ordered Ni5Al0.5Ga0.5As (space group I4/mmm, tetragonal)
functional: PBEsol
volume: 11.8 Å^3/atom

Mg2Ir2Al (space group Immm, orthorhombic)
functional: PET-MAD-S 1.6 (machine-learned potential)
volume: 16.9 Å^3/atom

La2Ni2O5 (space group P4_2/m, tetragonal)
functional: PET-MAD-S 1.6 (machine-learned potential)
volume: 13.1 Å^3/atom

HfZr2S2Te4 (space group Cm, monoclinic)
functional: r2SCAN+D3(BJ)
volume: 28.5 Å^3/atom

WNi6Cu5 (space group Cmmm, orthorhombic)
functional: SevenNet-l3i5 (machine-learned potential)
volume: 11.7 Å^3/atom

Mn3Si (trimanganese silicide) (space group Pmmn, orthorhombic)
functional: PET-OMat-S (machine-learned potential)
volume: 11.3 Å^3/atom
observed: Mn3Si (Fm-3m): volume 11.71 Å³/atom (diffraction)

Zr6C2O (space group Pnnm)
functional: r2SCAN
volume: 16.7 Å^3/atom

SrPb4Se5 (space group Immm)
functional: PET-OMAD-S (machine-learned potential)
volume: 28.8 Å^3/atom

NpOSe (space group P4/nmm, tetragonal)
functional: PBEsol
volume: 16.6 Å^3/atom
observed: volume 17.31 Å³/atom (100 K, diffraction)

Sr2Cu2Zn (space group Immm, orthorhombic)
functional: r2SCAN
volume: 24.7 Å^3/atom

ordered TiIrSi0.5Ge0.5 (space group Pmn2_1, orthorhombic)
functional: PBEsol
volume: 14.6 Å^3/atom

CsSnBiI6 (space group P-31c, trigonal)
functional: PBEsol
volume: 51.4 Å^3/atom